First-principles data

Q: What does r²SCAN give for VRuBi2O6 (P4/mmm) (at a pressure of 8 GPa) (remark: doubtful)?
A: The D(E) averaged from about 0.2 eV below to about 0.2 eV above EF is 0.487 states/eV per atom, the spin polarization near EF is 82.18 % and the highest spin magnetic moment among all atomic sites is 1.113 Bohr magnetons.

Task: estimate the r²SCAN result for Fe3Hf (R-3m).
Answer: formation energy from the elements 0.09 eV per atom

Q: What does PBE+D3(BJ) give for Ga2InB2N5 (I-4m2)?
A: The CBM effective mass is 0.26 m_e.

Task: estimate the MACE-MPA-0 (machine-learned potential) result for CsMnI3 (P63/mmc).
Answer: cell volume per atom 42.8 Å³/atom
As measured, it has a volume of 40.42 Å³/atom (diffraction).